{"formula": "B10Ca5Ni14", "sg": "Fmmm, #69", "xc": "PBE", "formation energy from the elements [eV per atom]": -0.33}
{"formula": "K3Mn2Tl", "sg": "Cmce, #64", "xc": "PBE", "formation energy from the elements [eV per atom]": 0.53}
{"formula": "InPt6Zn", "sg": "P4/mmm, #123", "xc": "PBEsol", "remark": "doubtful: it includes the strain energy of another functional's geometry", "formation energy from the elements [eV per atom]": -0.35}
{"formula": "Pt2Se6Zr", "sg": "P-3m1, #164", "xc": "SCAN", "remark": "doubtful: it includes the strain energy of another functional's geometry", "formation energy from the elements [eV per atom]": -0.83}
{"formula": "gamma-titanium monoaluminide", "sg": "P4/mmm, #123", "xc": "PBEsol", "formation energy from the elements [eV per atom]": -0.41, "experiment": "formation enthalpy = -72.7 kJ/mol"}
{"formula": "tin dibromide", "sg": "Pnma, #62", "xc": "PET-MAD-S 1.6 (machine-learned potential)", "remark": "doubtful: it includes the strain energy of another functional's geometry", "formation energy from the elements [eV per atom]": -0.93, "experiment": "formation enthalpy = -264.8 kJ/mol (298 K)"}
{"formula": "TiTaMo2", "sg": "P4/mmm", "xc": "PBEsol", "remark": "doubtful: it includes the strain energy of another functional's geometry", "formation energy from the elements [eV per atom]": -0.10}
{"formula": "BiSbSeTe2", "sg": "Pm", "xc": "PBE+D3(BJ)", "formation energy from the elements [eV per atom]": -0.22}